DFT results

BaAg5Zn2 (space group Immm), (100) surface, 10.4 Å film; PBEsol; vacuum work function: 3.50 eV
Sr2Ir4ZnSn3 (space group P-4m2, no. 115), neutral Sr vacancy, 30-atom simulation cell, with respect to the elemental phases; PET-OMAD-S (machine-learned potential); ΔE_f: 3.57 eV
(10-10)-oriented ScPdP surface (space group P-62m, no. 189), 5.7-Å-thick slab; PBEsol; surface energy γ: 1.88 J m-2
Fe2Pt (space group Fd-3m, no. 227); r2SCAN; average DOS within approximately ±0.4 eV of the Fermi level: 0.474 states/eV per atom; spin polarization around the Fermi energy: -48.06 %; max. atomic spin moment m_s: 2.847 Bohr magnetons
(010)-oriented Pb4SSeTe2 surface (space group Cm, no. 8), 6.6-Å-thick slab; HSE06; ionization potential (IP): 4.78 eV
InGaAlP3 (space group Cmc21, no. 36); PBEsol; formation energy per atom: -0.38 eV/atom
MgCuAgI4 (space group I-4, no. 82); GFN1-xTB (tight binding); mean atomic volume: 34.8 A^3/atom
Hf3TiIr2Al16 (space group I4mm, no. 107); PBEsol; formation energy per atom: -0.49 eV/atom
PtGaGe (space group F-43m); LDA; average DOS within approximately ±0.4 eV of the Fermi level: 0.304 states/eV per atom
In5Ga2As7 (space group P1, no. 1), neutral Ga-on-In antisite (site 5 of 5), 28-atom simulation cell, with respect to the elemental phases; MACE-MPA-0 (machine-learned potential); ΔE_f: -0.14 eV
SrAu3Zn2 (space group P6/mmm, no. 191); WC; average DOS within approximately ±0.4 eV of the Fermi level: 0.400 states/eV per atom
MnTe2 (space group P-3m1); LDA (remark: doubtful); formation energy per atom: -0.12 eV/atom [experiment: MnTe2 (Pa-3): formation enthalpy -30 kcal/mol (298 K)]
Co2B (space group I4/mcm); SOGGA11; average DOS within approximately ±0.4 eV of the Fermi level: 1.151 states/eV per atom; spin polarization around the Fermi energy: -43.40 %; max. atomic spin moment m_s: 0.853 Bohr magnetons [experiment: ordered moment 0.76 μB (tetragonal I4/mcm, for Co, magnetization)]
(11-20)-oriented AlBN2 surface (space group R3m, no. 160), 7.1-Å-thick slab; SCAN+rVV10; conduction band minimum below the vacuum level: 2.53 eV
GeSe (germanium selenide) (space group R-3m, no. 166), 2D sheet, N = 4 layers; TPSS; conduction band minimum below the vacuum level: 4.05 eV [experiment: GeSe (Pnma): electron affinity 4.27 eV (ionisation energy less the band gap)]
TiNbCN (space group P-6m2), neutral Nb vacancy (next to 4 C and 1 N), 36-atom cell, from the pure elements; r²SCAN+SOC; ΔE_f: 4.26 eV